Calculated properties

[r2SCAN meta-GGA] BaAu4 (C2/m, #12): volume = 24.5 Å³/atom
[r2SCAN meta-GGA] Mo5CrGa2 (P-4m2): volume = 14.7 Å³/atom
[r2SCAN meta-GGA] PdZn11In (C2/m, #12): volume = 15.5 Å³/atom
[r2SCAN+U] CdFeSnO4 (Imma, #74): volume = 13.0 Å³/atom
[r2SCAN meta-GGA] Ti6CN (P-31c): volume = 14.1 Å³/atom
[r2SCAN meta-GGA] Sc3NiPt2In3 (P-62m): volume = 18.6 Å³/atom
[r2SCAN meta-GGA] Mo2MnB2 (P4/mbm, #127): volume = 10.7 Å³/atom
[r2SCAN meta-GGA] Au5In4 (C2/m): volume = 20.5 Å³/atom
[r2SCAN+rVV10] CoGa2Se4 (P-3m1, #164): volume = 22.1 Å³/atom
[r2SCAN+rVV10] Pb3Po2Br2 (C2/m, #12): volume = 36.8 Å³/atom
[r2SCAN meta-GGA] Ti2WCu (Fm-3m): volume = 15.0 Å³/atom
[r2SCAN meta-GGA] Na2ZnSi3O8 (P21, #4): volume = 12.6 Å³/atom; vs measured: volume 12.78 Å³/atom (diffraction)
[r2SCAN meta-GGA] MnNi6Zn (P-6m2, #187): volume = 11.1 Å³/atom
[r2SCAN meta-GGA] Rb2Na(O2)4 (C2/m): volume = 17.2 Å³/atom
[r2SCAN meta-GGA] CePtAl (Pnma, #62): volume = 20.9 Å³/atom; vs measured: volume 20.89 Å³/atom (diffraction)
[r2SCAN+U] CsMo2O2(PO4)(P2O7) (P2/c, #13): volume = 15.1 Å³/atom
[r2SCAN meta-GGA] Ca5Au3 (P63/mcm, #193): volume = 27.9 Å³/atom; vs measured: Ca5Au3 (I4/mcm): volume 27.83 Å³/atom (diffraction)
[r2SCAN meta-GGA] Ni2Pt (Cm, #8): volume = 12.5 Å³/atom
[r2SCAN+rVV10] C14H13IN2PdS (P-1, #2): volume = 11.2 Å³/atom
[r2SCAN meta-GGA] V2CoB2 (P4/mbm, #127): volume = 9.3 Å³/atom
[r2SCAN meta-GGA] Y8Te (P-62m, #189): volume = 32.1 Å³/atom
[r2SCAN meta-GGA] Zr4FePt (I422, #97): volume = 19.9 Å³/atom
[r2SCAN meta-GGA] Ba6Ca7 (R-3m): volume = 55.8 Å³/atom
[r2SCAN meta-GGA] TiRhPtGa (I-4m2, #119): volume = 14.5 Å³/atom